crystal & space group & case & functional & V/N [Å^3/atom] & experiment \\
\hline
ThAsTe & P4/nmm & - & r²SCAN+rVV10 & 27.4 & - \\
BaAu2GeSe4 & I222 & - & r²SCAN+rVV10 & 27.5 & - \\
Nb4SiC3 MAX phase & - & - & r2SCAN & 12.6 & - \\
LiInF4 & Pbcn & - & HSE06 & 11.8 & volume 11.54 Å³/atom (diffraction) \\
Cr4ZnGaC2 & P-6m2 & spin-unpolarized & r2SCAN & 10.9 & - \\
orthorhombic BaCu2Se2 & - & - & HSE06+D3 & 20.6 & volume 21.78 Å³/atom (diffraction) \\
grattarolaite (Fe3O3(PO4)) & R3m & - & r²SCAN+U & 11.6 & volume 11.54 Å³/atom (diffraction) \\
ZnN4H8Cl2 & C2/m & - & r²SCAN+rVV10 & 9.2 & volume 9.44 Å³/atom (diffraction) \\
TbCrO4 & I41/a & - & r²SCAN+U & 11.8 & TbCrO4 (I41/amd): volume 13.44 Å³/atom (diffraction) \\
HfSeS & P3m1 & - & r²SCAN+D4 & 24.2 & - \\
KGe2N3 & Cmc21 & - & HSE06 & 13.0 & - \\
lithium digermanate (Li2Ge2O5) & Ccc2 & - & HSE06 & 12.6 & - \\
RbAg2AsS4 & I-42m & - & r²SCAN+rVV10 & 23.8 & - \\
CdAlSbS & R3m & - & r²SCAN+rVV10 & 27.0 & - \\
YIn3N4 & Cm & - & r2SCAN & 16.2 & - \\
In2SbAs & P-4m2 & - & r²SCAN+rVV10 & 31.3 & - \\
In3GaO6 & R3 & - & r²SCAN+rVV10 & 11.8 & - \\
SmOCl & P4/nmm & - & r2SCAN & 17.9 & volume 17.76 Å³/atom (diffraction) \\
Nd2Mn3FeSi4 & P-4m2 & - & r2SCAN & 17.2 & - \\
chalcopyrite BeGeP2 & - & - & r²SCAN+rVV10 & 17.4 & - \\
CaAl2Sb2O7 & R32 & - & HSE06 & 15.3 & - \\
Ge5Se6 & R-3m & - & r²SCAN+D4 & 22.6 & - \\
Ruddlesden-Popper strontium orthotitanate & - & - & HSE06 & 13.5 & volume 13.58 Å³/atom (diffraction) \\
NiPd6Ga2 & Fmmm & - & r2SCAN & 14.2 & - \\
Bi2In4Se9 & P-3c1 & - & HSE06 & 27.4 & - \\
GaTa4Te6Se2 & Imm2 & - & r²SCAN+rVV10 & 25.7 & - \\
TbMnSi & P4/nmm & - & r2SCAN & 19.4 & volume 19.09 Å³/atom (diffraction) \\
Sr3Cu2O4Cl2 & I4/mmm & - & r²SCANh & 15.9 & - \\
LaNi2Si2 & P4/nmm & - & r2SCAN & 16.1 & - \\
Na2Pd2Sb & C2/c & - & r2SCAN & 22.1 & - \\
mercury indium sulfide (HgIn2S4) & Fd-3m & - & r2SCAN & 23.4 & volume 22.57 Å³/atom (diffraction) \\
Ba2Co(SeO3)3 & P-1 & - & r²SCAN+U & 16.6 & - \\